formula & space group & system & method & remark & result & experimental value \\
\hline
tetragonal Ga4GeSb2Se & I-42m & - & vdW-DF2 & - & formation enthalpy -0.24 eV atom⁻¹ & - \\
tetragonal Ta5Mn4Ni & P4/mmm & at 4 GPa & DFT (LDA) & - & calculated energy gap 0.00 eV & - \\
monoclinic Ba2WAgO6 & C2/m & - & DFT (r2SCAN) & - & cell parameter a 10.54 Å; unit-cell edge length b 5.739 Å; c 5.782 Å; crystal density 7.503 g/cc; mean nearest-neighbour (NN) spacing 2.102 Å; angle between the a and c axes of the conventional cell 123.0 deg & - \\
bcc Sb & - & at 2 GPa & MN15-L & - & electronic density of states near the Fermi level (within about 0.2 eV) 0.592 states/eV per atom; mean Fermi velocity ⟨vF⟩ 14.99 10⁵ m/s & - \\
MgPd5Ga2 & I4/mmm & - & DFT (r2SCAN) & - & volume 14.8 Å3/atom & - \\
tetragonal HfMo3N2 & P4mm & - & RPA@r²SCAN & - & formation enthalpy -0.69 eV atom⁻¹ & - \\
tetragonal HfTiN2O & I4mm & - & SevenNet-0+D3(BJ) (machine-learned potential) & - & volume 15.6 Å3/atom & - \\
NbVReMoB4 & Amm2 & +1% biaxial strain in the (100) plane, other dimensions held & DFT (r2SCAN) & - & electronic density of states near the Fermi level (within about 0.4 eV) 0.426 states/eV per atom; strain energy 4.535 meV per atom; direction-averaged in-plane stress σip (positive for tension) 7.083 GPa & - \\
tetragonal CuTa2Sb3 & P-4m2 & - & PET-OMAD-S (machine-learned potential) & - & K0 136 GPa & - \\
C6H4Te4 & P21/c & - & rVV10 & doubtful: the gap is so narrow that the bands may be inverted & electron band mass 0.92 m_e & - \\
tetragonal MgSc2Rh & P4/mmm & - & RPA@PBEsol & doubtful: it includes the strain energy of another functional's geometry & formation enthalpy -0.53 eV atom⁻¹ & - \\
hexagonal Kr & P63/mmc & at 1.5 GPa & MS2 & - & hole effective mass (harmonic mean over directions) 1.843 m_e & - \\
tetragonal CuInGeS4 & I-4 & - & DFT (r2SCAN) & - & C33 64.70 GPa; C44 34.80 GPa; Voigt-Reuss-Hill Poisson ratio ν_VRH 0.281; longitudinal wave velocity of the polycrystalline aggregate 4.282 km/s; polycrystalline shear wave velocity 2.364 km/s; θD from elastic constants 278.4 K & - \\
AgInTe2 & I-42d & - & DFT (r2SCAN) & - & formation enthalpy -0.37 eV atom⁻¹ & formation enthalpy = -123 kJ/mol \\
trigonal ZrTi3Bi2P2 & P3m1 & - & PET-MAD-S 1.6 (machine-learned potential) & - & volume 19.5 Å3/atom & - \\
Cs4HClBr2 & P2/m & - & DFT-PBEsol & without LO-TO splitting & maximum zone-center phonon frequency (no LO-TO splitting) 432 cm-1 & - \\
monoclinic W2ReSSe5 & Cm & -1.5% biaxial strain in the (001) plane & DFT (LDA) & - & electronic density of states near the Fermi level (within about 0.2 eV) 0.379 states/eV per atom & - \\
monoclinic C38H22 & P21/c & - & TASK & - & calculated energy gap 1.55 eV & - \\
rhombohedral Ca2BO3F & R-3c & - & PET-OMat-S (machine-learned potential) & - & K0 52 GPa & - \\
monoclinic HfMo3N4 & C2/m & - & PET-MAD-S 1.6 (machine-learned potential) & - & formation enthalpy -0.81 eV atom⁻¹ & - \\
monoclinic BeCuGaTe3 & Cc & - & DFT (r2SCAN) & - & crystal density 5.652 g/cc; mean nearest-neighbour (NN) spacing 2.494 Å; cell parameter a 7.228 Å; unit-cell edge length b 12.51 Å; c 7.235 Å; angle between the a and c axes of the conventional cell 109.4 deg & - \\
orthorhombic Hf4InBi & Cmmm & - & DFT-PBEsol & - & volume 21.7 Å3/atom & - \\
rhombohedral BaLaNO & R3m & -0.8% biaxial strain in the (0001) plane & DFT-PBEsol & - & hole effective mass (harmonic mean over directions) 1.052 m_e; strain energy 1.551 meV per atom; direction-averaged in-plane stress σip (positive for tension) -1.491 GPa & - \\
L12 CrPt3 & - & +3% biaxial strain in the (110) plane, other dimensions held & WC & - & electronic density of states near the Fermi level (within about 0.2 eV) 1.312 states/eV per atom; mean Fermi velocity ⟨vF⟩ 3.021 10⁵ m/s; electron spin polarization in an energy window around EF 56.19 %; largest single-site spin moment (m_max) 2.790 μ_B & unstrained CrPt3 (Pm-3m): ordered moment = 2.88 μB (for Cr, polarized neutron diffraction) \\